Calculated properties

Formula	Symmetry	Theory	Remark	Result	experimental value
tetragonal strontium copper oxide (SrCu₂O₂)	No. 141	GGA-PBEsol	-	formation energy -1.40 eV/atom	-
spinel NiCr₂O₄	No. 227	r2SCAN0	-	calculated least direct gap 5.46 eV	optical gap 1.8 eV (spinel, ceramic, 298 K, direct-transition plot, UV-Vis absorption)
zircon-type LuVO₄	-	optB88-vdW	without LO-TO splitting	highest zone-center phonon 890 cm-1	highest zone-centre phonon 901 cm⁻¹ (Raman)
monoclinic barium zinc vanadium oxide (Ba₂ZnV₂O₈)	No. 14	GGA-PBEsol	-	volume 14.9 Å³/atom	volume 15.12 Å³/atom (diffraction)
sulvanite Cu₃VS₄	No. 215	LDA	-	lattice constant a 5.243 Å	a = 5.391 Å (sulvanite, X-ray diffraction)
rutile-type ZnF₂	-	BEEF-vdW	-	bulk modulus 89 GPa	bulk modulus 110.54 GPa (rutile, 298 K, adiabatic, Hill average of single-crystal constants, ultrasonic pulse)
zircon-type YCrO₄	-	vdW-DF3-opt2	-	magnetic moment 0.17 μB/atom	-
orthorhombic Hf-Au compound HfAu₃	No. 59	LAK	-	volume 18.9 Å³/atom	-
monoclinic CuF₂	-	HSE06+D3	-	spin moment of Cu 0.82 μB	ordered moment 0.75 μB (monoclinic distorted rutile, for Cu, neutron powder diffraction)
orthorhombic barium manganese fluoride (BaMnF₄)	No. 36	rVV10	-	isotropic shear modulus 20.6 GPa; isotropic Young's modulus 54.9 GPa; isotropic Poisson's ratio 0.335; elastic constant C11 136 GPa; elastic constant C12 43.1 GPa; elastic constant C13 59.6 GPa	-
monoclinic SrCrO₄	-	r2SCAN+rVV10	-	lattice constant a 6.696 Å; lattice constant b 7.346 Å; lattice constant c 8.560 Å; cell angle β 126.84 degrees	a = 7.065, b = 7.376, c = 6.741 Å (monazite-type, P21/n setting, powder XRD, on the paper's own axes)
fluorite ThO₂	-	GGA-PBEsol	-	bulk modulus 203 GPa	bulk modulus 195.3 GPa